DFT results

r2SCAN+D3(BJ) gives triclinic manganese sulfide (MnS₂) (P-1, no. 2) an average volume per atom of 16.0 Å3/atom. Experimentally, MnS2 (Pa-3) has a volume of 18.76 Å³/atom (diffraction). r2SCAN+rVV10 predicts that monoclinic MoSeTe (Cm, no. 8) has an average volume per atom of 23.3 Å3/atom.